DFT results

LuGaO3 (P6_3/mmc, #194) | HSE | calculated minimum vertical band gap 4.712 eV
SnO, two-dimensional (2D) nanosheet, in-plane uniaxial ε = +0.8%, ⊥ shortest lattice translation | RPBE | E_strain -0.012 meV per atom | σ2D (uniaxial, tensile positive) -0.003 N/m
La2Sb (I4/mmm), +1.6% biaxial strain in the (001) plane, other dimensions held | GGA-PBEsol | mean nearest-neighbour (NN) spacing 3.304 Å | minimum first-shell coordination distance d_min of Sb 3.313 Å | longest center-to-vertex distance in the Sb coordination polyhedron 3.395 Å
CoPt2NiSi4 (Pm, #6), -2% strain applied along the [001] axis | GGA-PBE | near-Fermi-level density of states (DOS, window half-width ≈ 0.2 eV) 0.272 states/eV per atom | E_strain 3.537 meV per atom | uniaxial stress σ (positive in tension) -4.019 GPa
CdGa2O4 spinel, +0.5% equibiaxial strain in (001) | GFN1-xTB (tight binding) | E_strain 0.145 meV per atom | average of the two in-plane principal stresses (tension taken as positive) 0.363 GPa
Be2MgZn2O5 (Cm, #8), +3% (001) biaxial strain, out-of-plane dimension fixed | GGA-PBEsol | E_strain 17.24 meV per atom | average of the two in-plane principal stresses (tension taken as positive) 9.382 GPa
HfZrTi2N4 (Pmmm), +1.6% biaxial strain in the (010) plane | GGA-PBE | near-Fermi-level density of states (DOS, window half-width ≈ 0.2 eV) 0.429 states/eV per atom | E_strain 10.07 meV per atom | average of the two in-plane principal stresses (tension taken as positive) 9.030 GPa
FeTa2O6 (P4_2/mnm, #136), FM spin arrangement | HSE | max. atomic spin moment ms 3.498 Bohr magnetons; vs lab value: FeTa2O6 (P42/mnm): ordered moment = 4.08 μB (for Fe)
Cs2RbInF6 (Fm-3m, #225), under uniaxial strain of -4.5% in the [111] direction, other dimensions fixed | GGA-PBEsol | calculated minimum vertical band gap 5.853 eV
NbWMo2 (P2/m, #10), -1% equibiaxial strain in (001) | PET-OMat-S (machine-learned potential) | E_strain 3.539 meV per atom | average of the two in-plane principal stresses (tension taken as positive) -3.513 GPa
AuAlO2 (P3m1) | GGA-PBEsol (remark: doubtful) | unit-cell parameter c 6.653 Å | average of the 4 shortest interatomic distances from the Au site 2.442 Å
RuBr3 (P63/mcm), -1.2% biaxial strain in the (0001) plane | r²SCAN+D3(BJ) | volume 25.6 Å3/atom; vs lab value: unstrained RuBr3 (P63/mcm): volume = 26.69 Å³/atom (293 K, diffraction)
Nb5ZrN6 (P-3m1, #164), keeping the Hf5ZrN6 lattice | GGA-PBEsol | near-Fermi-level density of states (DOS, window half-width ≈ 0.4 eV) 0.497 states/eV per atom
delafossite LuAgO2, +1.5% strain applied along the [11-20] axis | GGA-PBEsol | volume 15.5 Å3/atom
HfTi3O8 (C222), -1.2% uniaxial strain along [010] | GFN1-xTB (tight binding) (remark: doubtful) | harmonic average of the effective mass of holes over crystal directions 3.567 m₀
AgTe (F-43m, #216), keeping the AgSe lattice | MS2 | near-Fermi-level density of states (DOS, window half-width ≈ 0.2 eV) 0.620 states/eV per atom | Fermi velocity averaged over the Fermi surface 7.543 10⁵ m/s